Calculated properties

| Crystal | Symmetry | System | Functional | Remark | Result | experiment |
|---|---|---|---|---|---|---|
| hexagonal ordered W0.5Mo0.5S2 | P-6m2 | - | SevenNet-0+D3(BJ) (machine-learned potential) | - | volume 17.2 Å³ per atom | - |
| AuGaCl4 | Cmmm | - | LDA | doubtful: it includes the strain energy of another functional's geometry | energy of formation -0.78 eV per atom | - |
| trigonal NbWMo2S8 | P3m1 | - | rev-vdW-DF2 | - | calculated band gap 0.00 eV | - |
| trigonal Ga2InP3 | P3m1 | -0.75% biaxial strain in the (0001) plane | PBEsol | - | hole mass (harmonic mean over directions) 0.204 m_e | - |
| cubic SrRuO3 | Pm-3m | at 7.5 GPa | PBE | - | density of states within about 0.2 eV of the Fermi level 0.542 states/eV per atom; spin polarisation near the Fermi level 4.60 %; largest spin moment on one atom 0.786 μB | SrRuO3 (perovskite, Pnma) at ambient pressure: ordered moment 1.4 μB (for Ru, neutron diffraction) |
| rhombohedral Bi2TeI | R-3m | +0.75% biaxial strain in the (0001) plane | PBE+D3(BJ) | - | calculated band gap 0.00 eV | - |
| beta-BiI | C2/m | - | HSE06@PBE | - | calculated band gap 1.13 eV | band gap 0.12 eV (at 316 K, by angle-resolved photoemission, on a single crystal) |
| half-Heusler MgPtSb | F-43m | - | r2SCAN | - | volume 20.7 Å³ per atom | - |
| RuCo2NiSi8 | P2/m | - | WC | doubtful: it includes the strain energy of another functional's geometry | energy of formation -0.45 eV per atom | - |
| tetragonal Pb2ZrSnO6 | I4mm | - | PBEsol | - | calculated band gap 2.31 eV | - |
| orthorhombic ordered W0.25Mo0.75S2 | Imm2 | +5.4% shear strain between [100] and [001] | PBE+D3(BJ) | - | mean distance to the nearest neighbour 2.381 Å; shortest distance from Mo to its first shell of neighbours 2.379 Å; longest distance from Mo to its first shell of neighbours 2.423 Å | - |
| Ir2P | Fm-3m | - | PBEsol | - | volume 14.2 Å³ per atom | volume 14.19 Å³/atom (diffraction) |